Calculated properties

Compound	Symmetry	Case	Method	Remark	Result	experimental value
ordered Ta0.5Nb0.5As0.5P0.5 (010) surface	Imm2	5.2 Å thick	GGA-PBE	-	WF 4.5 eV	-
CsLaS2	R-3m	-	LAK	-	calculated maximum bandgap in the neighbourhood of the Fermi energy 2.955 eV; calculated E_LUMO − E_HOMO 2.955 eV	-
ordered Cd0.2Zn0.8S0.8Te0.2 (010) surface	R3m	8.0 Å thick	MACE-MPA-0 (machine-learned potential)	-	E_surf 0.2 J/m²	-
CuNi	P4/mmm	(110) surface, 7.0 Å film	WC	doubtful: it includes the strain energy of another functional's geometry	E_surf 2.2 J/m²	-
Al2B3N5	R3m	neutral Al vacancy (site 1 of 2), 40-atom cell	rSCAN	doubtful: the moment doesn't fit the electron count, so bands are partly filled on this k-mesh	total magnetic moment per cell 1.989 Bohr magnetons; largest local magnetic moment (spin contribution) 0.547 Bohr magnetons	-
SbI3ClF7	P1	-	PBE+D3(BJ)	doubtful	D_calc 3.809 g/cc; b-axis length 6.347 angstrom; c lattice constant 7.466 angstrom	-
Co2Ag	P-3m1	substitutional Au on the Co site, doped with 12.5% gold	GGA-PBE	-	DOS near E_F (about ±0.4 eV) 0.971 states/eV per atom; spin polarization around the Fermi energy -66.20 %; total magnetic moment per cell 11.88 Bohr magnetons; largest local magnetic moment (spin contribution) 1.759 Bohr magnetons	-
AlScGaN3 (110) surface	I4mm	8.6 Å thick	GGA-PBEsol	-	average nearest-neighbour interatomic distance 2.033 angstrom; z_max − z_min of the slab's atomic positions 6.600 angstrom; separation of the closest pair of atoms 1.977 angstrom	-
Cs2SrV4O12	P4/mmm	neutral V vacancy, 38-atom cell	GGA-PBE	-	total magnetic moment per cell 1 Bohr magnetons; largest local magnetic moment (spin contribution) 0.555 Bohr magnetons	-
Ag4SO	P-43m	-	r²SCAN	-	electron effective mass 0.39 mₑ	-
MoSSe	Pm	sheet, 2 layers	GLLB-SC	-	calculated VBM–CBM gap 1.4 eV	MoSSe (P3m1): band gap 1.96 eV (film, 1 layer, 13 K, scanning tunnelling spectroscopy)
NiFe	P-6m2	neutral Ni-on-Fe antisite, 36-atom cell	GGA-PBEsol	-	DOS near E_F (about ±0.4 eV) 1.040 states/eV per atom; spin polarization around the Fermi energy -37.38 %; largest local magnetic moment (spin contribution) 2.469 Bohr magnetons	-